Simulation summary

formula, symmetry, system, functional, remark, result, experimental value
SnPbSeTe, I-4m2, -, DFT-r2SCAN, doubtful: it includes the strain energy of another functional's geometry, heat of formation -0.4 eV per atom, -
PbGe2Cl6, C2/m, -3% axial strain along [100] at fixed cross-section, DFT-HSE06, -, calculated Eg 3.7 eV, -
WO3, Pbcn, -1% biaxial strain in the (001) plane, SevenNet-0 (machine-learned potential), -, atomic volume 14 Å³ per atom, unstrained WO3 (P21/c): volume 13.24 Å³/atom (diffraction)
Li2ZnBr2I2, P1, -1% uniaxial deformation along [010], DFT-r2SCAN, -, directionally averaged hole effective mass (harmonic mean) 1.194 mₑ; strain energy per atom 0.102 meV per atom; uniaxial stress (tension positive) -0.106 GPa, -
C8H5NiS5, P21, -, rVV10, -, maximum local spin moment 0.390 μ_B, -
NbW2MoS8, P3m1, +1.2% uniaxial deformation along [1-100], GFN1-xTB (tight binding), doubtful: it relaxed to a cell whose proportions differ from the given one's by over 8%, electronic density of states near the Fermi level (within about 0.4 eV) 0.263 states/eV per atom; strain energy per atom 1.202 meV per atom; uniaxial stress (tension positive) 1.805 GPa, -
CuCdHgGaS4, I-4, -, evGW0@r²SCAN, -, calculated smallest direct gap 0.990 eV, -
Mg4IrNiIn2, P-6m2, cell parameters taken from Mg4IrPtIn2, DFT-r2SCAN, -, electronic density of states near the Fermi level (within about 0.2 eV) 0.543 states/eV per atom; G_VRH 27.96 GPa; Young's modulus (Voigt–Reuss–Hill average) 74.31 GPa; elastic constant C11 129.9 GPa; elastic constant C12 79.64 GPa; elastic constant C13 32.39 GPa, -
Y2AlInN4, Cmmm, -, TPSS, -, calculated Eg 0.6 eV, -
In5AlAs4Sb2, Pmm2, under +1.8% shear between [010] and [100], M11, -, calculated smallest direct gap 4.346 eV, -
WRu4NiAl2, R-3m, -2.4% (10-10) biaxial strain, DFT-PBEsol, -, atomic volume 13 Å³ per atom, -
1T-VS2, P-3m1, at p = 4.5 GPa, rev-vdW-DF2, -, electronic density of states near the Fermi level (within about 0.2 eV) 0.686 states/eV per atom; avg. Fermi velocity vF 3.423 10⁵ m/s, -